formula  space group  case  method  result  expt.
CaLu2O4  Cmcm  -  DFT (r2SCAN)  volume per atom 13.3 Å³/atom  CaLu2O4 (Pnma): volume 13.29 Å³/atom (diffraction)
CaSiSr  Pnma  -  hybrid DFT (HSE06)  theoretical band-gap energy 0.85 eV  -
BaYAgTe3  Cmcm  -  HSE06, with r2SCAN's spin-orbit correction  theoretical band gap energy E_g of the photodiode material 1.13 eV  -
AgSSb  Pnma  -  r2SCAN+rVV10  B_0 50 GPa  -
AlB2-type manganese diboride  -  -  DFT (r2SCAN)  largest atomic magnetic moment 2.90 Bohr magnetons; spontaneous magnetization 0.00 T; unsigned degree of spin polarisation at E_F 0.00 %; min(E_non-FM) − E_FM -212 meV per magnetic atom  ordered moment 2.6 μB (for Mn, by neutron diffraction), saturation moment per atom 0.0833 μB (AlB2 type, bulk magnetic measurements)
MgB2O4  C2/c  -  HSE06 with independent particles, at 193 nm  HSE06 birefringence at 193 nm (if below the direct band gap) 0.030; real part of the refractive index at 193 nm from HSE06 bands (provided the direct gap exceeds the photon energy) 1.75  -
GaAlTe3  Cc  (010) surface  DFT (r2SCAN)  surface formation energy 0.35 J m-2  -
Ba6HfO8  Fm-3m  -  PBE0  formation energy from the elements -2.85 eV per atom  -
Ga3PdPr  I-4m2  -  DFT (r2SCAN)  ratio of the two largest principal plasma energies (smaller/larger) 0.87; solar absorptance α_s (flat surface) 43 %; light transmittance τ_v of a layer of thickness 10 nm under daylight illumination 28 %; quasi-static Q_LSPR (−ε_1/ε_2) at 300 nm 0.19; spectral reflectance at 300 nm 48 %; polarization contrast in reflectance at 300 nm 1 points  -
Sr2Au3Sb  Imm2  -  DFT (r2SCAN)  formation energy from the elements -0.87 eV per atom  -
AgMn2Zn9  P4/mmm  -  r2SCAN, from the optical spectrum  free-carrier plasma frequency ω_p 3.88 eV  -
CaGeSe2  Pm  -  AMSET without the carriers' screening of phonons (r2SCAN's bands fitted to HSE06's, with spin-orbit coupling)  ratio of POP to total scattering rate for holes in the pristine crystal at T = 900 K 91 %; thermoelectric power factor (PF) anisotropy ratio, best/worst axis, with hole doping optimized for the best axis (AMSET, T = 900 K) 3.6; doping-optimised p-type AMSET power factor along the most favourable axis at 900 K 24.0 μW/(cm K²); σ (p = 10¹⁹ cm⁻³, 900 K, AMSET) 27 S/cm; μ_h (p = 10¹⁹ cm⁻³, 900 K, AMSET) 17 cm²/(V s)  -
LaTaO4 (lanthanum orthotantalate)  Cmc21  -  DFT (r2SCAN)  magnetic moment 0.00 Bohr magnetons per atom  -
ordered Mg0.2Hg0.8Te  I-4m2  -  Boltzmann equation in the hybrid HSE06  mean relative phonon linewidth at 300 K (HSE06) 4.8 %  -
HgNiO2  R-3m  -  DFT (r2SCAN)  formation energy from the elements -0.78 eV per atom  -
GaHgSbTe  R3m  -  DFT (r2SCAN)  ρ 6.76 g/cm³; decomposition energy ΔE_d (compound minus competing phases) 12 meV per atom; cohesive energy of the solid 2.24 eV per atom; Fermi-level density of states 0.00 per eV per atom  -
La3SbSi  Cmmm  -  r2SCAN+rVV10  volume per atom 30.7 Å³/atom  -
LaO12Ta4  Im-3m  -  DFT (r2SCAN)  B_0 215 GPa  -
CuTeY2  Cmcm  -  r2SCAN+rVV10  formation energy from the elements -0.88 eV per atom  -
LiNb10O18  P21/c  -  DFT (r2SCAN)  modulus of rigidity (G) 85 GPa; Young's modulus 219 GPa  -
C15 Fe2Zr  -  -  DFT (r2SCAN)  formation energy from the elements -0.20 eV per atom  formation enthalpy -75 kJ/mol (give or take 0.021, at 298 K, from a review of thermodynamic studies)
BC2Sc2  I4/mmm  spin-orbit: if heavy  phonons alone in r2SCAN, at 300 K  phonon-limited electrical resistivity at 300 K (r2SCAN, including any spin-orbit correction) 20.33 μΩ cm; electron mean free path λ at 300 K (r2SCAN, with any SOC correction) 8.0 nm  -
OTi6  P-31c  -  DFT (r2SCAN)  r2SCAN resistivity of a square wire of width 8 nm at 300 K, including any spin-orbit correction 118.5 μΩ cm; Drude relaxation time at 300 K (r2SCAN, with any spin-orbit correction) 10.9 fs; phonon-limited resistivity at 77 K from the Ziman formula (r2SCAN, including any spin-orbit correction) 12.99 μΩ cm; bare plasma frequency from the r2SCAN functional, after any correction for spin-orbit effects 2.17 eV; phonon-limited TCR at 300 K 0.375 % per K; resistivity anisotropy ρ_max/ρ_min (r2SCAN, with any spin-orbit correction) 1.12  -
zinc-blende BePo  F-43m  -  hybrid DFT (HSE06)  magnetic moment 0.00 Bohr magnetons per atom  -
cubic perovskite potassium metaniobate(210) slab  -  -  DFT (r2SCAN)  surface formation energy 1.02 J m-2  -
BrSb2Te  R-3m  -  HSEsol  theoretical direct band gap 0.28 eV; theoretical electronic band gap E_g with SOC included 0.00 eV; ρ 5.67 g/cm³; decomposition energy ΔE_d (compound minus competing phases) 33 meV per atom  -
AgInS4Zn2  I-42m  -  hybrid DFT (HSE06)  volume per atom 22.2 Å³/atom  -
BeMgTe2  Pna21  -  an optimally tuned hybrid (PBE-based)  SR exact-exchange weight from optimal tuning 39.2 %; quadratic spread of the Wannier function used to tune the functional 2.95 Å²  -
Ba2GaInO5  Imma  -  DFT (r2SCAN)  modulus of rigidity (G) 54 GPa; Young's modulus 139 GPa  -
luzonite Ga3AlAs4  P-43m  -  TASK  theoretical energy difference ΔE_g between the smallest direct and fundamental band gaps in TASK 0.00 eV  -
AlGaHgSe4  I-4  -  strained cells' levels (r2SCAN, without spin-orbit coupling)  electron deformation potential 4.2 eV  -
V6GaC4  Cmcm  -  DFT (r2SCAN)  magnetic moment 0.00 Bohr magnetons per atom  -